First-principles data

| crystal | symmetry | method | remark | formation energy from the elements [eV/atom] | experiment |
|---|---|---|---|---|---|
| CoPt | P4/nmm, #129 | DFT-LDA | doubtful: it includes the strain energy of another functional's geometry | -0.01 | CoPt (P4/mmm): formation enthalpy = -25 kJ/mol, or -0.13 eV/atom (thermochemical compilation) |
| LaScPd2Ga2 | P-3m1, #164 | r2SCAN+SOC | - | -0.91 | - |
| Ba2La2Si3Ge | Cm, #8 | GGA-PBEsol | - | -0.67 | - |
| FeRh4ZnIn2 | P4/mmm, #123 | SOGGA | doubtful: it includes the strain energy of another functional's geometry | -0.32 | - |
| In5GaAl4P6Sb4 | Cm, #8 | PET-OMat-S (machine-learned potential) | - | -0.20 | - |
| Hf2GaN | R-3m | PET-MAD-S 1.6 (machine-learned potential) | - | -1.20 | - |
| Ta2SnTe6 | C2/m, #12 | optB86b-vdW | doubtful: it includes the strain energy of another functional's geometry | -0.26 | - |
| PbGeSi16C2 | Cm, #8 | GGA-PBEsol | - | 0.28 | - |